Formula, Space group, Case, Functional, Remark, Result, lab value
Sr2ScWS3O3, Cm, -, r2SCAN+D3(BJ)-ATM, -, energy of formation -2.42 eV per atom, -
ordered RbNaSe₀.₅Te₀.₅, P4mm, -, r2SCAN, -, mean lattice thermal conductivity at 300 K 1.133 W/(m K); lattice thermal conductivity across the c axis at 300 K 1.246 W/(m K); lattice thermal conductivity along the c axis at 300 K 0.909 W/(m K); mean lattice thermal conductivity at 300 K with a single isotope of each element 1.139 W/(m K), -
Ta2Si, P-3m1, -, HISS, -, density of states within about 0.2 eV of the Fermi level 0.228 states/eV per atom; mean Fermi velocity 4.808 10⁵ m/s, -
NiPt₃Co₄, C222, -, optPBE-vdW, -, net moment 1.11 μB per atom, -
Zr₂PdSb₃, P-4m2, -, OFR2, -, calculated band gap 0.00 eV, -
ordered SiSe₁.₅S₀.₅, C2, -, PET-OMAD-S (machine-learned potential), -, volume 24.5 Å³ per atom, -
Zr4PdHg, P4/mmm, -, PBEsol, -, energy of formation -0.36 eV per atom, -
LaAuCuGa, R3m, -, r2SCAN, -, "density of states within about 0.2 eV of the Fermi level 0.662 states/eV per atom; mean Fermi velocity 4.107 10⁵ m/s; Drude plasma energy (mean over directions) 4.504 eV; Drude plasma energy (in the basal plane) 5.160 eV; Drude plasma energy (along c) 2.759 eV; resistivity times mean free path, ρλ (mean over directions) 13.51 10⁻¹⁶ Ω m²", -
Ba₃Au₂Zn₂As₄, P-3m1, uniaxial strain ∥ [1-100]: +3%, PBEsol, -, lowest optical phonon at the zone centre (negative if imaginary) 31.72 cm⁻¹, -
chalcopyrite ZnSnP2, I-42d, -1.5% uniaxial strain along [110], PBEsol, -, lowest optical phonon at the zone centre (negative if imaginary) 78.89 cm⁻¹; mean lattice thermal conductivity at 300 K 38.78 W/(m K); lattice thermal conductivity across the c axis at 300 K 37.69 W/(m K); lattice thermal conductivity along the c axis at 300 K 40.97 W/(m K); mean lattice thermal conductivity at 300 K with a single isotope of each element 44.92 W/(m K), "unstrained ZnSnP2 (I-42d): thermal conductivity 4.2 W/(m K) (polycrystal, 300 K, flash thermal diffusivity)"
TiSi₃C₄, Cm, -, r2SCAN, -, volume 11.0 Å³ per atom, -
Ge₅Si, I-4m2, -, r2SCAN, -, calculated smallest direct gap 0.746 eV, -
HfZrC, Pmn2₁, -, HSE03, -, density of states within about 0.2 eV of the Fermi level 0.505 states/eV per atom, -
Hg₇S₂Se₂Te₃, C2/m, -, r2SCAN, without LO-TO splitting, top optical phonon 188 cm⁻¹, -
AsOF, Cc, -, DD-RSH-CAM, -, calculated band gap 6.96 eV, -
TiTaP, Pmmn, -, PBEsol, -, longitudinal speed of sound in a polycrystal 5.643 km/s; transverse speed of sound in a polycrystal 3.008 km/s; elastic Debye temperature 402.5 K, -